Simulation summary

formula  symmetry  case  method  remark  magnetic moment [μB/atom]  experiment
HfVAs2Cl2  P2/m, no. 10  at 0.5 GPa  rVV10  -  0.1  -
Ni2Tl2O3F2  C2/m, no. 12  -  DFT-r2SCAN  -  0.0  -
V2LiRb3O7  C222_1, no. 20  -  DFT-r2SCAN  -  0.0  -
Al2Fe20MgB6  Fm-3m, no. 225  -  DFT-PBE  -  1.3  -
Ni7Pd  P2/m, no. 10  -1.5% biaxial strain in the (001) plane  DFT (LDA)  -  0.6  -
Al4NiIr2Mn  Cmmm, no. 65  on the lattice of MnCo2NiAl4  DFT-PBE  -  0.1  -
CoFe4  Fmmm, no. 69  +2% uniaxial strain along [010]  DFT-PBE  -  2.3  -
olivine lithium ferrophosphate  -  -  DFT-r2SCAN  -  0.0  saturation moment per atom = 0.6286 μB (orthorhombic olivine, single crystal, in a saturating field, 5 K, pulsed-field magnetization)
CoW5  Cmmm, no. 65  at 7.5 GPa  DFT (LDA)  -  0.2  -
CuCo2CrO4  C2/m  -1% biaxial strain in the (001) plane  DFT (LDA)  -  0.5  -
Fe3Mn  P4/mmm, no. 123  +3% biaxial strain in the (100) plane, other dimensions held  optB88-vdW  -  1.8  -
Ru3Sr2BaO9  P4/mmm, no. 123  -1% biaxial strain in the (100) plane  DFT-PBEsol  doubtful  0.1  -
RuCoPdNi  Pmmm  +1.5% biaxial strain in the (001) plane  DFT-PBE  -  1.1  -
Ti3CoNaO8  Cm, no. 8  -  PBE+U  -  0.0  -
CrHf4N5  I4/m, no. 87  -3% biaxial strain in the (001) plane, other dimensions held  MS2  doubtful: the cells may be in different spin or electronic states, so their differences needn't come from the stated change  0.2  -
VSnSe4  -  sheet, -0.75% biaxial strain in its plane  optB86b-vdW  -  0.1  -
SrMnCu9P4  C2/m  -  DFT-PBE  -  0.0  -
Bi2MnCa  I-4m2, no. 119  +4.5% uniaxial strain along [100], other dimensions held  DFT-PBE  -  0.0  -
V2Rb2OF10  P2/c, no. 13  -  DFT-r2SCAN  -  0.0  -
Mn2As3O10  P2_1/m, no. 11  -  PBE+U  -  0.6  -
MnAg2GeSe4  I-42m, no. 121  -  DFT-PBE  not the ground state  0.6  -
Al2PtCo  P4/mmm, no. 123  -  DFT-PBE  -  0.2  -
NiCoB  Ima2, no. 46  -  DFT-PBE  -  0.2  -
PdCo3  R-3m  -  WC  -  1.4  -